| Crystal | Space group | System | observed | Theory | Remark | Result |
|---|---|---|---|---|---|---|
| hexagonal CsMnF3 | P6_3/mmc | - | CsMnF3 (Pm-3m): ordered moment = 4.77 μB (for Mn, 10 K, neutron powder diffraction) | r2SCAN+U | - | maximum local magnetic moment 4.29 Bohr magnetons; μ0M 0.00 T; magnetic energy difference ΔE = E_other − EFM (lowest-energy other order) -18 meV per magnetic atom |
| Rb4Ba6Ni5Ir5O30 | R-3m | - | - | DFT (r2SCAN) | the magnetic order is undecided | total magnetic moment per atom 0.30 μB per atom |
| Na2MnCr2Se6 | C2/m | - | - | DFT (r2SCAN) | - | modulus of rigidity 25 GPa; Young's modulus (Y) 63 GPa |
| Cr2CAs | R-3m | double counting: fixed, bands: r2scan, kelvin: 600 | - | r2SCAN+DMFT at 600 K with a fixed double counting, paramagnetic | - | DMFT gap in the paramagnetic phase 0.0 eV; largest long-lived local moment along one axis in paramagnetic DMFT 0.70 Bohr magnetons; largest equal-time local moment ⟨m_z²⟩^(1/2) from dynamical mean-field theory (DMFT) 2.10 Bohr magnetons |
| TeO2 | P212121 | (102) surface | - | r2SCAN+rVV10 | - | surface energy per unit area 0.60 J/m2 |
| AlAsO4 | P-42_1m | - | - | hybrid DFT (HSE06) | - | calculated minimum direct band gap 3.45 eV |
| Ag2HfGeO5 | C2/m | - | - | DFT (r2SCAN) | - | mean atomic volume 14.1 Å3/atom |
| Cu2Co3O4 | Pc | - | - | r2SCAN+U | - | total magnetic moment per atom 0.00 μB per atom |
| NaNdMnWO6 | P21 | - | - | DFT (r2SCAN) | 4f moments left out | total magnetic moment per atom 0.00 μB per atom |
| AgTiVO5 | C2/m | - | - | DFT (r2SCAN) | - | ρ_calc 4.91 g/cm3; decomposition energy ΔEd (compound minus competing phases) 27 meV/atom; energy of cohesion 5.68 eV per atom |
| Hf2NbO6 | P2_1/c | - | - | DFT (r2SCAN) | - | E_f -3.44 eV per atom |
| FeTa2Te6 | C2/m | no spin | - | r2SCAN+rVV10 | - | mean atomic volume 26.0 Å3/atom |